| Formula | Space group | System | Functional | Remark | Result | measured |
|---|---|---|---|---|---|---|
| La3YIn4 | P4/mmm | Zn substituting for In (8-fold site), 1 in 16 | r2SCAN+SOC | doubtful: it includes the strain energy of another functional's geometry | substitutional energy 0.64 eV | - |
| TaNiO4(110) | No. 109 | 11.6 Å film | HISS | - | largest local spin magnetic moment μ_spin 1.065 Bohr magnetons | - |
| ZrCu2Sn | P63/mmc | Ta substituting for Zr, 1 in 8 | r2SCAN | - | lattice parameter a 4.290 Å; lattice constant c 8.383 Å; mean dopant-site bond length (CN = 14) 2.969 Å; change in cell volume per atom -0.829 % | - |
| Al4GaPt | No. 70 | neutral platinum self-interstitial (Pt_i), 24-atom cell | r2SCAN | - | max. displacement of host atoms 0.207 Å | - |
| AlInCu2Te4(100) | No. 82 | 9.1 Å film | PBEsol+D3(BJ) | - | ionization potential 4.67 eV | - |
| Ba2LaTaO6 | C2/m | - | MACE-MPA-0+D3(BJ) (machine-learned potential) | - | bulk modulus B 128 GPa | - |
| Mg2NaCsSb2 | No. 99 | neutral antimony vacancy (VSb) (site 2 of 2), 24-atom cell | optB88-vdW | - | theoretical largest gap near EF 0.381 eV; theoretical energy separation between the highest filled and lowest empty states 0.000 eV | - |
| Ba2H2Br3Cl | No. 6 | - | PET-MAD-S 1.6 (machine-learned potential) | - | bulk modulus B 27 GPa | - |
| zeta-Fe2N-type ditungsten carbide | - | silicon dopant on a carbon site (SiC), 1 in 8 | PBEsol | - | density of states N(E) averaged over approximately EF ± 0.4 eV 0.500 states/eV per atom | - |
| Cd6STe5 | No. 156 | gallium dopant on a cadmium site (GaCd) (site 4 of 6), 1 in 18 | HSE06 | - | theoretical largest gap near EF 0.874 eV; theoretical energy separation between the highest filled and lowest empty states 0.000 eV | - |
| Sn5S6Se4 | P-3m1 | neutral S vacancy (site 1 of 3), 45-atom cell, from the pure elements | PET-OMAD-S+D3(BJ) (machine-learned potential) | - | defect formation enthalpy ΔHf 1.75 eV | - |
| AlAgZr | No. 187 | - | PBEsol | - | bulk modulus B 118 GPa | - |
| AcSCl | No. 216 | - | r2SCAN+rVV10 | - | volume 28.9 A^3/atom | - |
| Al5InP2As4 | No. 156 | neutral aluminum-on-indium antisite defect (AlIn), 48-atom cell, from the pure elements | PBEsol | - | defect formation enthalpy ΔHf -0.73 eV | - |
| AlRh5 | - | (101)-cut slab, about 11 Å thick ({331} on the underlying cubic axes), with Cu for the outermost Rh | PBEsol | - | density of states N(E) averaged over approximately EF ± 0.2 eV 1.155 states/eV per atom | - |
| AlPtNi | No. 62 | - | PET-OMat-S (machine-learned potential) | - | bulk modulus B 183 GPa | - |
| GaMn3Hf2(10-10) | No. 194 | 12.7 Å film | HSEsol | doubtful: it includes the strain energy of another functional's geometry | E_surf -2.07 J m⁻² | - |
| PbO2 | Pnma | (100) surface, 16.3 Å film | PBEsol+D3(BJ) | doubtful: it includes the strain energy of another functional's geometry | E_surf 0.93 J m⁻² | - |
| Ni4Co2Fe | No. 160 | - | PBEsol | - | lattice parameter a 2.452 Å; lattice constant c 42.34 Å; density ρ 9.233 g/cm^3; ⟨dNN⟩ 2.449 Å; shortest interatomic distance 2.441 Å | - |
| CoPbO6At | P312 | - | HSE06 | - | theoretical bandgap energy 1.36 eV | - |
| Ga8N7P | No. 8 | neutral gallium vacancy (VGa) (site 3 of 6), 32-atom cell | DD-r2SCANH | - | M_tot per cell 1 Bohr magnetons; largest local spin magnetic moment μ_spin 0.127 Bohr magnetons | - |
| MnCu3Al6 | P3m1 | - | r2SCAN | - | theoretical bandgap energy 0.00 eV | - |
| MnTiSb(001) | No. 129 | 6.0 Å film | r2SCAN+rVV10 | doubtful: it includes the strain energy of another functional's geometry | E_surf 0.83 J m⁻² | - |
| LiMnO2 | Fddd | - | r2SCAN | - | largest local spin magnetic moment μ_spin 3.371 Bohr magnetons | LiMnO2 (Pmmn): ordered moment = 3.69 μB (for Mn, 11 K, neutron powder diffraction) |
| NiLaGeN | No. 129 | - | PBEsol+DMFT | - | highest long-lived on-site d-electron moment in the paramagnetic (PM) phase 0.084 Bohr magnetons; max. d-shell μ_inst 0.989 Bohr magnetons; quasiparticle mass enhancement 1.210 | - |
| CuRu3Ta2Ti2(11-20) | No. 160 | 6.6 Å film | PBEsol | - | E_surf 2.36 J m⁻² | - |
| PtCu3 | P63/mmc | (0001) surface, 4.2 Å film | PBEsol | - | WF 5.19 eV | - |
| NbCo3 | P3m1 | neutral Co vacancy (site 2 of 5), 36-atom cell, Co-rich | MACE-MPA-0 (machine-learned potential) | not the ground state | defect formation enthalpy ΔHf 2.02 eV | - |
| GaNaTe2 | No. 122 | - | r2SCAN | - | lattice parameter a 7.150 Å; lattice constant c 10.58 Å | - |
| B20 CoSi | P213 | Be substituting for Si, 6.25% Be | r2SCAN | - | M_tot per cell 2.045 Bohr magnetons; largest local spin magnetic moment μ_spin 0.757 Bohr magnetons | - |
| In2Pd4LaMg(11-20) | No. 166 | 4.5 Å film | r2SCAN | - | WF 3.29 eV | - |
| ZnMgSr | No. 129 | - | r2SCAN+rVV10+SOC | - | volume 27.7 A^3/atom | - |